DFT results

Within r2SCAN, a neutral Cu interstitial (Cuᵢ) in Cs₂CaCd₂S₄ (space group C2/m, #12) (vs. pure elements, 36 atoms/cell) is found to have a formation energy of 2.23 eV.

An Ir-for-Nb substitution (IrNb) in 2H-niobium disulfide (1/8 substitution) was studied in vdW-DF3-opt1 (remark: doubtful: it includes the strain energy of another functional's geometry), where its substitution energy E_sub equals 1.78 eV.

TiTaC₂(101̄0) (space group P3̄m1, #164) (film thickness 6.3 Å) was studied in r2SCAN, where its mean NN distance equals 2.034 Å, its slab thickness d between the centres of the outermost atoms equals 5.144 Å and its shortest interatomic contact equals 1.983 Å.

Pt₂NiAg(110) (space group P4/mmm, #123) (film thickness 7.7 Å) was studied in MACE-MPA-0 (machine-learned potential), where its surface energy equals 1.58 J/m2.

Rb₂NaAs(112̄0) (space group P6₃/mmc, #194) (film thickness 10.8 Å) was studied in r2SCAN, where its surface energy equals 0.30 J/m2.

La2OS2 (space group Cmc21) was studied in SevenNet-l3i5 (machine-learned potential), where its B0 equals 71 GPa.

Within PBEsol, Y₂VAsO₈ (space group I4̄, #82) is found to have a ΔHf of -2.79 eV atom⁻¹.

Within r2SCAN, body-centered cubic sodium(111) (film thickness 14.5 Å) (remark: doubtful: the k-mesh, or the interpolation on it, may be too coarse) is found to have an electron work function of 2.64 eV. Measurements on Na (Im-3m) find a work function of 2.75 eV.

An As-for-S substitution (AsS) (site 2 of 3) in Pb₅SnS₃Se₃ (space group P3m1, #156) (As doping level: 16.7%) was studied in AM05, where its computed gap between the highest occupied and lowest unoccupied levels equals 0.000 eV.

Al4SiN2S (space group Fmm2) was studied in PBEsol, where its volume per atom equals 15.1 A^3/atom.

hexagonal UPt₃(0001) (film thickness 7.4 Å) was studied in HSE06, where its near-Fermi-level density of states (DOS, window half-width ≈ 0.2 eV) equals 0.100 states/eV per atom, its spin polarisation in the vicinity of the Fermi level equals 4.89 % and its largest on-site spin moment equals 1.916 Bohr magnetons.

Within LDA, a (110) thin film of HfAuCuIn (thickness: approx. 9 Å) is found to have a near-Fermi-level density of states (DOS, window half-width ≈ 0.2 eV) of 0.469 states/eV per atom.